POBr3 (Pnma): theory against experiment

Volume
- calculated, HSE06+D3: 27.34 Å³/atom
- calculated, r2SCAN+rVV10: 27.25 Å³/atom
- calculated, r2SCAN+D4: 28.08 Å³/atom
- experiment: 29.13 Å³/atom (diffraction)

Formation energy
- calculated, HSE06+D3: -0.819 eV/atom
- calculated, r2SCAN+D4: -0.859 eV/atom
- calculated, r2SCAN+rVV10: -0.852 eV/atom
- experiment: -458.6 kJ/mol, or -0.9506 eV/atom (formation enthalpy, 298.15 K)
- experiment: -114.6 kcal/mol, or -0.9939 eV/atom (formation enthalpy, relative to white phosphorus)
- experiment: -109.6 kcal/mol, or -0.9505 eV/atom (formation enthalpy, 298 K)
- experiment: -479 kJ/mol, or -0.993 eV/atom (formation enthalpy, 298 K, relative to white phosphorus)